Simulation summary

formula  symmetry  experiment  theory  remark  result
CaGe2  P63mc  -  DFT (r2SCAN)  -  Ca 3d contribution to N(E_F) in states per eV per Ca atom 0.070; Ge 4s contribution to N(E_F) in states per eV per Ge atom 0.027; Ge 4p contribution to N(E_F) in states per eV per Ge atom 0.060
LaY2Sc2  P4/mbm, #127  -  DFT (r2SCAN)  -  Im ε_inter at ħω = 3 eV 8.9; Im ε_inter at ħω = 5 eV 3.9
VCr2Ir5  Immm, #71  -  DFT (r2SCAN)  -  number of electrons in occupied 3d states per V atom 3.8; occupied V 3d band centre relative to E_F -2.40 eV; number of electrons in occupied 3d states per Cr atom 5.0; occupied Cr 3d band centre relative to E_F -2.24 eV; number of electrons in occupied 5d states per Ir atom 7.9; occupied Ir 5d band centre relative to E_F -3.57 eV
CoPd5Se  P4/mmm, #123  -  DFT (r2SCAN)  -  net magnetic moment μ 0.00 μ_B/atom
V2Zn3  I4/mmm  -  DFT (r2SCAN)  -  spectral reflectance R(λ) at 450 nm 61 %; spectral reflectance R(λ) at 550 nm 56 %; spectral reflectance R(λ) at 633 nm 53 %; spectral reflectance R(λ) at 650 nm 53 %
Hf2Ni3Rh3  Pmmm, #47  -  DFT (r2SCAN)  metallic, and in good metals electrons carry most of the heat  ratio of bulk modulus to shear modulus 1.99; compressional wave velocity 5.32 km/s; shear sound velocity 2.92 km/s; mean acoustic wave velocity 3.25 km/s; T_D 402 K; minimum lattice contribution to the thermal conductivity 1.1 W m⁻¹ K⁻¹
K4Ce3HfS8  R-3m, #166  -  r2SCAN+rVV10  -  bulk resistivity times mean free path along the axis where the product is largest 82.3 ×10⁻¹⁶ Ω m²; current spin polarisation P 11 %
La2Y3Ru2  C2/m  -  DFT (r2SCAN)  -  bulk resistivity times mean free path along the axis where the product is largest 42.1 ×10⁻¹⁶ Ω m²
MgRuAs  P-62m, #189  -  DFT (r2SCAN)  -  DOS(E_F) 0.31 per eV per atom
SrGeO3  P21/c, #14  SrGeO3 (Pm-3m): bulk modulus = 194 GPa (powder X-ray diffraction in a diamond anvil cell); SrGeO3 (triclinic, P-1): density = 4.47 g/cm³ (direct density measurement)  DFT (r2SCAN)  -  shear elastic modulus 26.6 GPa; E-modulus 68.2 GPa; Poisson's ratio 0.28; density 4.40 g cm⁻³; K 44.0 GPa; universal anisotropy index A^U 2.9
In2CrPuO8  Cmmm, #65  -  hybrid DFT (HSE06)  -  calculated bandgap energy 1.71 eV
ScMg2Au2Zn2  R-3m, #166  -  DFT (r2SCAN)  -  formation energy -0.50 eV/atom